DFT results

We ran DFT (LDA) on delta-tungsten mononitride (space group P-6m2, hexagonal) (+2% biaxial strain parallel to (0001), zero out-of-plane strain) and found that its D(E) averaged from about 0.2 eV below to about 0.2 eV above EF is 0.498 states/eV per atom, its ⟨vF⟩ is 7.157 10⁵ m/s, its energy relative to the unstrained structure is 22.09 meV/atom and its average in-plane stress (tensile positive) is 16.87 GPa.
When rock-salt lanthanum monotelluride is calculated with PET-OMAD-S (machine-learned potential), the G_VRH is 14.88 GPa, the E_Hill is 41.98 GPa, the C11 is 164.5 GPa, the C12 is 35.17 GPa, the C44 is 1.74 GPa and the ν (Hill average) is 0.411.
When CaSiO3 (space group Pnma) is calculated with DFT (LDA), the mass per unit volume is 4.326 g cm⁻³, the average nearest-neighbor distance is 1.889 Å, the a-axis length is 5.013 Å, the cell length b is 7.064 Å, the c is 5.036 Å and the avg. NN distance at the Si site (6 neighbors) is 1.781 Å. Experimentally, CaSiO3 (wollastonite, P-1) has a density of 2.8 g/cm³ (specific gravity of mineral).
We ran DFT-PBE on tetragonal MoReS6 (space group P4/m, tetragonal) and found that its wavenumber of the lowest-lying optical phonon at the Brillouin zone centre (negative if imaginary) is 54.86 cm⁻¹.
We ran DFT-PBEsol on rhombohedral RuFeSi4 (space group R-3m, rhombohedral) and found that its volume per atom is 13.7 Å3/atom.
We ran r2SCAN+rVV10 on gaspéite (nickel carbonate) (nonmagnetic calculation) (remark: doubtful: it includes the strain energy of another functional's geometry) and found that its relative energy E_rel (FM-initialized state taken as zero) is 1550 meV per Ni atom.
When rhombohedral MgNiO2 (space group R-3m, rhombohedral) ((0001) in-plane biaxial strain of -2.4%) is calculated with DFT-PBEsol, the CBM effective mass is 1.82 m_0.
When trigonal ordered Hf0.5Ti0.5Se2 (space group P-3m1, trigonal) is calculated with r2SCAN+D3(BJ) (remark: doubtful: the gap is so narrow that the bands may be crossed or inverted), the calculated direct gap Eg,dir is 0.350 eV.
When a sheet of NiTa2S4 (on the lattice of LiTa2S4) is calculated with DFT-PBEsol, the D(E) averaged from about 0.2 eV below to about 0.2 eV above EF is 0.534 states/eV per atom.
We ran PET-OMAD-S+D3(BJ) (machine-learned potential) on kochkarite (PbBi4Te7) ((0001) in-plane biaxial strain of +0.75%) and found that its energy relative to the unstrained structure is 0.417 meV/atom and its average in-plane stress (tensile positive) is 0.281 GPa.
We ran revPBE on hexagonal hafnium nitride (HfN) (space group P6_3/mmc, hexagonal) (under uniaxial strain of +3.6% in the [0001] direction) and found that its D(E) averaged from about 0.2 eV below to about 0.2 eV above EF is 0.313 states/eV per atom, its energy relative to the unstrained structure is 21.66 meV/atom and its σ_uniaxial (tensile > 0) is 15.68 GPa.
We ran revPBE on rhombohedral ordered Zr0.75Hf0.25O2 (space group R-3m, rhombohedral) and found that its volume per atom is 11.3 Å3/atom.
When tetragonal K3TaO8 (space group I-42m, tetragonal) ((001) in-plane biaxial strain of +0.75%) is calculated with r2SCAN+D3(BJ)-ATM, the volume per atom is 14.9 Å3/atom.
When monoclinic In2GaAlN4 (space group Cm, monoclinic) (under uniaxial strain of +2.25% in the [100] direction) is calculated with GFN1-xTB (tight binding), the volume per atom is 14.9 Å3/atom.
When rhombohedral ZrSnPtSe6 (space group R3, rhombohedral) is calculated with DFT (LDA) (remark: doubtful: the gap is so narrow that the bands may be inverted), the reciprocal of the direction-averaged inverse hole effective mass is 0.375 m_0.
When monoclinic Sc4Ir7Co (space group C2/m, monoclinic) is calculated with BLYP (remark: doubtful: it includes the strain energy of another functional's geometry), the ΔHf is -0.76 eV per atom.
When Pt2Pd2GeSi3 (space group Pm) (at 10 GPa) is calculated with PET-OMat-S (machine-learned potential), the volume per atom is 14.7 Å3/atom.
When HoCoCd2Ga3 (space group P-4m2) (+1.5% biaxial strain in the (001) plane) is calculated with DFT-PBE, the volume per atom is 19.8 Å3/atom.
We ran PBE+D3(BJ) on hexagonal ordered W0.75Mo0.25S2 (space group P-6m2, hexagonal) and found that its volume per atom is 17.4 Å3/atom.
When trigonal K3Cl2Br (space group P-3m1, trigonal) is calculated with CHGNet 0.3.0 (machine-learned potential) (remark: without LO-TO splitting), the highest-frequency Γ mode without LO–TO splitting is 108 cm⁻¹.
When orthorhombic ordered Mg0.5Zn0.5O (space group Pmn2_1, orthorhombic) (under uniaxial strain of +1% in the [010] direction) is calculated with DFT-PBE, the a-axis length is 3.286 Å, the cell length b is 5.609 Å, the c is 5.575 Å, the mass per unit volume is 3.933 g cm⁻³, the average nearest-neighbor distance is 1.970 Å and the shortest O–X distance (X in the first shell) is 1.969 Å.
We ran DFT-PBE on rock-salt lanthanum nitride and found that its volume per atom is 18.7 Å3/atom. In experiments on LaN (Fm-3m), the volume is 18.62 Å³/atom (diffraction).
When Nb2MoVO8 (space group Cmm2) is calculated with DFT-PBE (remark: not the ground state; doubtful: it includes the strain energy of another functional's geometry), the ΔHf is -2.27 eV per atom.
When hexagonal strontium titanate (SrTiO3) (space group P6_3/mmc, hexagonal) is calculated with DFT-PBEsol (remark: doubtful: it includes the strain energy of another functional's geometry), the ΔHf is -3.18 eV per atom. As measured, SrTiO3 (Pm-3m) has a formation enthalpy of -398.9 kcal/mol.